Calculated properties

MnCuAlSn in P4mm, +3.6% biaxial strain in the (001) plane; DFT (PBEsol); a 3.206 Å; cell parameter along the c axis 5.862 Å; crystallographic density D_x 7.282 g cm⁻³; mean nearest-neighbour distance 2.645 Å; minimum first-shell distance around Al 2.607 Å; longest Al bond length in the first coordination shell 2.628 Å
MgZn2O3 in Imm2, +2.4% uniaxial strain along [001], other dimensions held; DFT (PBEsol); static k value 8.6
8H-ZnS, +1.5% uniaxial strain along [0001]; Stillinger-Weber (force field); strain energy per atom 0.889 meV per atom; σ_uniaxial (tensile > 0) 0.942 GPa
ordered In0.5Ga1.5O3 in Cm; SevenNet-0 (machine-learned potential); mean atomic volume 11.9 Å^3/atom
CsHgBr3 in Amm2, at 0.5 GPa; DFT (PBE); enthalpy relative to the Pm-3m phase -1.75 meV per atom
Ge3Si3N8 in C2, -4.5% uniaxial strain along [001], other dimensions held; DFT (PBEsol); σ_uniaxial (tensile > 0) -15.00 GPa
SrCo3Ir4O12 in Im-3; PBE+U; mean atomic volume 11.0 Å^3/atom
Au2In in P63/mmc; WC; B_0 138 GPa
In2GaAs3 in Imm2; revPBE (remark: without LO-TO splitting); highest Γ-point phonon frequency 234 cm^-1
wurtzite GaN in P63mc, +2% biaxial strain in the (0001) plane; DFT (PBE); mean atomic volume 12.1 Å^3/atom; vs measured: unstrained GaN (P63mc): volume = 11.52 Å³/atom (diffraction)
defect chalcopyrite HgGa2S4 in I-4, +0.5% biaxial strain in the (001) plane; MACE-MPA-0 (machine-learned potential); strain energy per atom 0.158 meV per atom; average in-plane stress (σ_xx + σ_yy)/2 (tensile > 0) 0.209 GPa
ordered Ga0.5Al0.5P0.25Sb0.75 in Pm, +2.25% biaxial strain in the (001) plane, other dimensions held; PBE0; calculated direct band gap 0.955 eV
CaZnCd2F8 in Immm; DFT (PBE) (remark: doubtful: it includes the strain energy of another functional's geometry); heat of formation -2.60 eV/atom
CsHgMoS4 in F-43m; r2SCAN meta-GGA; mean atomic volume 48.6 Å^3/atom
CuAu-ordered GaP0.5As0.5, +1% biaxial strain in the (100) plane; DFT (PBE); cell parameter along the c axis 5.680 Å; crystallographic density D_x 4.511 g cm⁻³; mean nearest-neighbour distance 2.430 Å; minimum first-shell distance around As 2.473 Å; longest As bond length in the first coordination shell 2.484 Å; ε_⊥ (normal to the (100) plane) -0.461 %
K3BiNb2O9 in P4mm, +3.6% biaxial strain in the (001) plane, other dimensions held; DFT (PBE); mean nearest-neighbour distance 2.223 Å; minimum first-shell distance around Nb 1.916 Å; longest Nb bond length in the first coordination shell 2.125 Å
AlBN2 in P3m1, -1.5% biaxial strain in the (0001) plane; DFT (PBE); mean atomic volume 8.1 Å^3/atom
Ca2NBr in R-3m, +0.75% biaxial strain in the (0001) plane; DFT (PBEsol); mean atomic volume 20.0 Å^3/atom
CsKPtF6 in F-43m, +3% uniaxial strain along [111]; DFT (PBEsol); mean atomic volume 18.6 Å^3/atom
BaSrTi2O6 in Imm2, +2.4% uniaxial strain along [100], other dimensions held; rigid-ion Morse (force field) (remark: doubtful); strain energy per atom 6.573 meV per atom; σ_uniaxial (tensile > 0) 6.878 GPa
TaC in P63mc, on the lattice of TaN; DFT (PBEsol); mean nearest-neighbour distance 2.035 Å; ⟨d_NN⟩ (C site, 4-fold coordination) 2.048 Å
Ti4Ge3C in P-43m; DFT-LDA; density of electronic states g(E) within roughly 0.2 eV on either side of the Fermi level 0.816 states/eV per atom
ordered HfGe0.5Si0.5O4 in Pm; PW91 (remark: doubtful: it includes the strain energy of another functional's geometry); heat of formation -2.71 eV/atom
Ni2CuSn in F-43m; DFT (PBE) (remark: without LO-TO splitting); highest Γ-point phonon frequency 212 cm^-1